Hf2Ru6C in Fm-3m by r2SCAN+SOC => volume per atom 14.0 Å³ per atom
ScCo4Sb2 in P4_2/mnm by PBEsol => volume per atom 14.8 Å³ per atom
Au2Cu2SnBi in I4mm by r2SCAN => volume per atom 19.2 Å³ per atom
Ca2HgO3 in Immm by HSE06 => volume per atom 13.9 Å³ per atom
YI3 in R-3 by SCAN+rVV10 => volume per atom 42.5 Å³ per atom [measured: volume 42.23 Å³/atom (293 K, diffraction)]
SiSO in I212121 by WC => volume per atom 17.8 Å³ per atom
HfTiZr6Pd4 in I4mm by PET-OMAD-S (machine-learned potential) => volume per atom 18.9 Å³ per atom
Li3NbO4 in Pmn2_1 by r2SCAN => volume per atom 11.2 Å³ per atom [measured: Li3NbO4 (C2/m): volume 9.48 Å³/atom (300 K, diffraction)]
SrCuSb in P4/nmm by SevenNet-l3i5 (machine-learned potential) => volume per atom 26.3 Å³ per atom
ZrPtGa in P-62m by r2SCAN => volume per atom 17.6 Å³ per atom
HfZrTiS6 in Cm by HSE06+D3 => volume per atom 21.8 Å³ per atom
Ti6Ta2Mo in P-3 by SevenNet-l3i5 (machine-learned potential) (remark: doubtful) => volume per atom 17.1 Å³ per atom
NaSnF2Br in P21/m by PBEsol => volume per atom 20.4 Å³ per atom
MgIn2Ga in F222 by PBEsol => volume per atom 22.0 Å³ per atom
Ru8CoRhNi6 in Cm by PET-OMat-S (machine-learned potential) => volume per atom 12.6 Å³ per atom
Ca2HgSn in Fm-3m by r2SCAN+SOC => volume per atom 27.6 Å³ per atom